First-principles data

ScCd4 (space group I4/m) by MACE-MPA-0 (machine-learned potential) (remark: without LO-TO splitting) => ω$_{max}$(Γ) 162 cm⁻¹
Cu$_{2}$InAlSe$_{4}$ (space group No. 164) by DFT-PBEsol (remark: without LO-TO splitting) => ω$_{max}$(Γ) 351 cm⁻¹
WReO6 (space group P4/mmm) by PET-OMat-S (machine-learned potential) (remark: without LO-TO splitting) => ω$_{max}$(Γ) 886 cm⁻¹
CSi$_{2}$O$_{6}$ (space group No. 21) by SevenNet-l3i5 (machine-learned potential) (remark: without LO-TO splitting) => ω$_{max}$(Γ) 1220 cm⁻¹
IrCoAl$_{4}$ (space group No. 123) by DFT (r2SCAN) (remark: without LO-TO splitting) => ω$_{max}$(Γ) 424 cm⁻¹
Mn2SeTe (space group P-4m2) by DFT-PBE (remark: not the ground state; without LO-TO splitting) => ω$_{max}$(Γ) 193 cm⁻¹
rock-salt CsCl by WC (remark: without LO-TO splitting) => ω$_{max}$(Γ) 115 cm⁻¹ [observed: CsCl (Pm-3m): highest zone-centre phonon = 101 cm⁻¹ (film, far-infrared transmission)]
SiSSe (space group No. 156) by PET-OMat-S+D3(BJ) (machine-learned potential) (remark: without LO-TO splitting) => ω$_{max}$(Γ) 513 cm⁻¹
Cs$_{2}$LiBiBr$_{6}$ (space group No. 225) by DFT-PBEsol (remark: without LO-TO splitting) => ω$_{max}$(Γ) 205 cm⁻¹
BiSb$_{3}$S$_{6}$ (space group No. 160) by SevenNet-l3i5+D3(BJ) (machine-learned potential) (remark: without LO-TO splitting) => ω$_{max}$(Γ) 288 cm⁻¹
GaAl$_{2}$N$_{3}$ (space group No. 71), +2% biaxial strain in the (001) plane, other dimensions held by DFT-PBE (remark: without LO-TO splitting) => ω$_{max}$(Γ) 604 cm⁻¹
ScAl$_{2}$ (space group No. 227), on the lattice of YAl2 by DFT-PBE (remark: without LO-TO splitting) => ω$_{max}$(Γ) 381 cm⁻¹
AgCuCl$_{2}$ (space group No. 156), +2.4% biaxial strain in the (0001) plane, other dimensions held by GFN1-xTB (tight binding) (remark: without LO-TO splitting) => ω$_{max}$(Γ) 244 cm⁻¹
trigonal Te (space group P3121), -0.75% uniaxial strain along [11-20] by DFT (LDA) (remark: without LO-TO splitting) => ω$_{max}$(Γ) 124 cm⁻¹ [observed: unstrained Te (P3221): highest zone-centre phonon = 142 cm⁻¹ (Raman)]
Sr$_{2}$HfPbO$_{6}$ (space group No. 225) by DFT-PBE (remark: without LO-TO splitting) => ω$_{max}$(Γ) 774 cm⁻¹
GeS (space group No. 160) by optB86b-vdW (remark: without LO-TO splitting) => ω$_{max}$(Γ) 188 cm⁻¹